Simulation summary

HfCoZn in Cmcm, #63, uniaxial strain ε = +1.5% along [100] | GGA-PBEsol | density of electronic states g(E) within roughly 0.2 eV on either side of the Fermi level: 0.541 states/eV per atom | E(ε) − E(0): 1.636 meV atom⁻¹ | tension-positive uniaxial stress: 2.443 GPa
KTaO3 in Pm-3m, #221, +1.8% shear deformation between [001] and [110] | DD-RSH-CAM | theoretical minimum vertical band gap: 5.262 eV; vs lab value: unstrained KTaO3 (Pm-3m): smallest direct gap = 4.15 eV (295 K, spectroscopic ellipsometry)
CaScGa in P4/nmm, #129 | PET-MAD-S 1.6 (machine-learned potential) | softest optical mode frequency at q = 0 (negative if unstable): 112.2 cm^-1
SnCdSeTe in Pmn2_1, #31 | DFT-LDA | softest optical mode frequency at q = 0 (negative if unstable): 33.26 cm^-1
TaNbSe in P4/nmm | optB88-vdW (remark: doubtful: it includes the strain energy of another functional's geometry) | Ta2Se–Nb2Se mixing energy (P4/nmm endmembers as reference): -37.52 meV atom⁻¹
Ba2Ge in Fm-3m, #225 | HSE06 hybrid DFT | theoretical E_gap: 0.37 eV
CaScCu2Si2 in P-3m1, #164, same cell size and shape as CaScCu2Ga2 | GGA-PBEsol | density of electronic states g(E) within roughly 0.2 eV on either side of the Fermi level: 0.343 states/eV per atom | directionally averaged bare plasma frequency: 3.281 eV | intraband plasma energy for polarisation parallel to the basal plane: 3.771 eV | c-axis Drude plasma frequency: 1.962 eV | ρ_0λ averaged over transport directions: 24.09 10⁻¹⁶ Ω m² | product of resistivity and electron mean free path in the ab plane: 18.86 10⁻¹⁶ Ω m²
FeIr4Ge3 in P4/mmm, #123 | rev-vdW-DF2 | magnetization M: 0.40 Bohr magnetons per atom